According to DFT (PBE), Nb2S5 (C2) has a structural energy difference relative to the C2/m form of -37.25 meV per atom.
At the DFT (PBEsol) level, GaAlO3 (R3m) shows a K0 of 215 GPa.
According to PW91, ZrAl3-type MnPd3 (spins alternating (001) planes) (remark: doubtful: it includes the strain energy of another functional's geometry) has an energy relative to the FM-initialized state of -66.60 meV per Mn atom.
According to PET-OMAD-S (machine-learned potential), TaNb3N4 (P-6m2) (-0.75% biaxial strain in the (0001) plane) has an average volume per atom of 11 Å³ per atom.
According to DFT (PBE), Li3Bi (P6_3/mmc) has a crystal density of 4.515 g/cm^3, a nearest-neighbor distance averaged over all atoms of 2.764 angstrom, an a of 4.789 angstrom, a cell length c of 8.510 angstrom and a Bi-site bond length averaged over the 11 nearest neighbours of 2.962 angstrom. Experiment gives Li3Bi (cubic, Fm-3m) a density of 5.03 g/cm³ (X-ray).
At the DFT (PBEsol) level, anti-K2NiF4-type Ca4As2O (remark: without LO-TO splitting) shows a top zone-centre optical mode of 426 cm-1.
At the MACE-MPA-0 (machine-learned potential) level, ZrTiSi2 (P2_1/m) (-0.5% biaxial strain in the (010) plane) shows a strain energy Es of 0.722 meV per atom and an average in-plane stress (σxx + σyy)/2 (tensile > 0) of -1.424 GPa.
According to r2SCAN meta-GGA, cubic perovskite PbSnO3 (Pm-3m) has a calculated smallest valence-to-conduction band gap at the same k-point of 3.384 eV. As measured, PbSnO3 (Fd-3m) has a band gap of 2.8 eV (powder, UV-vis diffuse reflectance).
According to MACE-MPA-0 (machine-learned potential), L10 FeNi has an average volume per atom of 11 Å³ per atom. Experimentally, it has a volume of 11.49 Å³/atom (diffraction).
According to PET-OMat-S (machine-learned potential), TiCoPd3Si10 (R3m) has a K0 of 124 GPa.
According to GFN1-xTB (tight binding), 1T-NbSe2 (P-3m1) (-0.5% biaxial strain in the (0001) plane) has an average volume per atom of 17 Å³ per atom. In experiments on unstrained NbSe2 (P-6m2), the volume is 21.56 Å³/atom (diffraction).
At the DFT (PBE) level, Re2S2SeTe (P3m1) (remark: doubtful: it includes the strain energy of another functional's geometry) shows a ΔEf of -0.1 eV atom⁻¹.